SbGa7PAs7 (Cm) by GGA-PBE => cell volume per atom 24.1 Å3/atom
carbon dioxide (P3121) by GGA-PBE => cell volume per atom 7.4 Å3/atom [expt.: CO2 (Pa-3): volume = 14.82 Å³/atom (150 K, diffraction)]
tetragonal SZO (I4/mcm), (001) plane strained biaxially by +2.4% by GGA-PBEsol => cell volume per atom 14.2 Å3/atom [expt.: unstrained SrZrO3 (Pnma): volume = 13.79 Å³/atom (diffraction)]
ordered Zr2Al0.5In0.5N (P-6m2) by LDA => cell volume per atom 16.2 Å3/atom
ordered Hf0.5Ti0.5O2 (P2/c), (001) plane strained biaxially by +1.6% by PET-OMat-S (machine-learned potential) => cell volume per atom 11.6 Å3/atom
B4Ge (R-3m) by rVV10 => cell volume per atom 9.9 Å3/atom
ordered Cd2Ge0.5Si0.5O4 (P3m1) by SevenNet-l3i5 (machine-learned potential) => cell volume per atom 14.2 Å3/atom
Pt2ScW (Amm2) by GGA-PBEsol => cell volume per atom 16.2 Å3/atom
Nb (Im-3m), +1% biaxial strain in the (001) plane by GGA-PBEsol => cell volume per atom 17.6 Å3/atom [expt.: unstrained Nb (Im-3m): volume = 18.56 Å³/atom (diffraction)]
ordered MgS0.25Se0.25Te0.5 (P1) by GGA-PBEsol => cell volume per atom 28.5 Å3/atom
ordered Sn0.5Ge0.5N (Ima2) by GGA-PBEsol => cell volume per atom 13.8 Å3/atom
BFeNi (Ima2), (001) plane strained biaxially by +3.6% by GGA-PBEsol => cell volume per atom 9.0 Å3/atom
ordered Sn0.125Si0.375Ge0.5 (R3m), (10-10) plane strained biaxially by -3.6% by r2SCAN+rVV10 => cell volume per atom 21.8 Å3/atom
Al2O5Si (C2/c) by GGA-PBEsol => cell volume per atom 8.5 Å3/atom [expt.: Al2O5Si (P-1): volume = 9.19 Å³/atom (diffraction)]
cotunnite-type strontium hydride (Pnma) by WC => cell volume per atom 14.3 Å3/atom [expt.: volume = 14.93 Å³/atom (293 K, diffraction)]
ordered LiZnP0.5As0.5 (R3m), (0001) plane strained biaxially by +2.4% by GGA-PBE => cell volume per atom 17.4 Å3/atom
HfO9Sr3Ti2 (P4/mmm), at p = 5 GPa by MACE-MPA-0 (machine-learned potential) => cell volume per atom 12.6 Å3/atom
calcium titanium oxide (P4mm) by LDA (remark: doubtful: it relaxed to a cell whose proportions differ from the given one's by over 8%) => cell volume per atom 11.3 Å3/atom [expt.: CaTiO3 (Pnma): volume = 11.18 Å³/atom (diffraction)]
CNTaZr (P4/mmm) by r²SCAN => cell volume per atom 11.6 Å3/atom
tungsten disulphide (P63/mmc), +2% uniaxial strain parallel to [11-20] by PET-MAD-S 1.6+D3(BJ) (machine-learned potential) => cell volume per atom 18.2 Å3/atom [expt.: unstrained WS2 (P63/mmc): volume = 17.68 Å³/atom (diffraction)]
zinc-blende CdS (F-43m), at 6 GPa by PET-MAD-S 1.6 (machine-learned potential) => cell volume per atom 23.3 Å3/atom [expt.: CdS (F-43m) at ambient pressure: volume = 24.81 Å³/atom (diffraction)]
AlIn2Sb3 (P3m1), -2% uniaxial strain parallel to [11-20] by PET-MAD-S 1.6 (machine-learned potential) => cell volume per atom 32.8 Å3/atom
AlGa2Sb3 (C2/m), (001) plane strained biaxially by -1% by GGA-PBEsol => cell volume per atom 22.3 Å3/atom
TiO2 (P63/mmc) by GGA-PBEsol => cell volume per atom 24.0 Å3/atom [expt.: TiO2 (P42/mnm): volume = 10.41 Å³/atom (diffraction)]